| formula | symmetry | case | theory | remark | magnetic moment [μB/atom] | experimental value |
|---|---|---|---|---|---|---|
| cobalt iron germanide Co2FeGe | Pm-3m, cubic | - | DFT (PBEsol) | - | 1.30 | Co2FeGe (Fm-3m): saturation moment per atom 1.42 μB (polycrystal, saturation magnetisation at 5 K) |
| neodymium nitride NdN | Fm-3m, cubic | (110) facet, 3.5 Å film | DFT (r2SCAN) | - | 1.50 | - |
| Co3PdNi2 | P-6m2 | (11-20) surface, 5.1 Å film | vdW-DF2 | - | 1.18 | - |
| CoNiCuAl3 intermetallic | P4mm, tetragonal | (110) facet, 6.1 Å film | SOGGA | - | 0.06 | - |
| zirconium vanadium manganese germanide Zr2VMnGe2 | P-4m2, tetragonal | (001) facet, 7.1 Å film | DFT (r2SCAN) | doubtful | 0.27 | - |
| Mg2FeGa3 intermetallic | P63/mmc, hexagonal | - | DFT (PBEsol) | - | 0.14 | - |
| TiCoRhAl | I-4m2 | - | DFT (r2SCAN) | - | 0.25 | - |
| iron nickel germanide Fe5Ni6Ge | - | (001) thin film, about 10 Å thick (on the ordered crystal's own axes), with Mn for the outermost Fe | DFT (r2SCAN) | - | 1.71 | - |